Calculated properties

formula	symmetry	case	method	remark	result	measured
half-Heusler DyNiSb	-	-	HSE06, corrected for spin-orbit coupling	4f levels left out	calculated lowest direct bandgap 1.46 eV	-
crednerite CuMnO2	-	-	LAK	-	isotropic shear modulus 46.8 GPa; tensile modulus (isotropic) 124 GPa; Poisson's ratio (polycrystalline average) 0.324; second-order elastic constant C11 113 GPa; second-order elastic constant C12 55.0 GPa; second-order elastic constant C13 73.5 GPa	-
EuF2	Fm-3m	-	r²SCAN	-	Eu spin moment 6.78 Bohr magnetons	-
Cu3CdTi4O12	Im-3	-	PBEsol	in its own antiferromagnetic order	magnetic moment per atom 0.00 Bohr magnetons per atom	-
demicheleite-(I) (BiSI)	Pnma	on the r2SCAN+rVV10 structure	HISS	-	calculated E_g 2.76 eV	band gap = 1.5 eV (powder, room-temperature diffuse reflectance)
ThOS	P4/nmm	-	r2SCANh	-	calculated E_g 2.13 eV	band gap = 2.22 eV (single crystal, single-crystal optical absorption)
CrF2	P2_1/c	-	rev-vdW-DF2	-	average volume per atom 13.2 Å³/atom	volume = 12.96 Å³/atom (diffraction)
NbBr5	P-1	-	SCAN	-	calculated E_g 1.82 eV	NbBr5 (phase not stated): band gap = 2.0 eV